Formula; Symmetry; Functional; Volume [Å³ per atom]; experiment
MgSnSe2; P4/mmm; MACE-MPA-0 (machine-learned potential); 24.7; -
hcp gold; P6_3/mmc; DFT-PBE; 18.0; volume = 17.77 Å³/atom (diffraction)
NiAl6; R-3m; DFT-PBEsol; 15.0; -
CoNiAg2Cu4; Pm; PET-OMat-S (machine-learned potential); 13.2; -
CeAsS; P4/nmm; CHGNet 0.3.0 (machine-learned potential); 21.9; -
CsZnBAs2O8; P-1; MACE-MPA-0 (machine-learned potential); 16.5; -
NbWC2; P4/mmm; DFT (LDA); 10.5; -
InGaAl2Sb4; I-42m; DFT-PBEsol; 30.3; -
Sr2ZrSnO6; Fm-3m; MACE-MPA-0 (machine-learned potential); 14.3; -
ZrPtSi; Pnma; SevenNet-l3i5 (machine-learned potential); 16.6; volume = 16.17 Å³/atom (295 K, diffraction)
Ca2Ni5Zn5; P-3m1; DFT (r2SCAN); 14.9; -
Ta (tantalum metal); Im-3m; DFT-PBEsol; 17.6; volume = 18.01 Å³/atom (diffraction)
TiTaCAl; R3m; PET-MAD-S 1.6 (machine-learned potential); 14.0; -
LaYAl2O6; R32; DFT (r2SCAN); 10.5; -
BaPbTiSnO6; F-43m; DFT-PBE; 13.5; -
La2CoNi; R3m; DFT-PBE; 26.0; -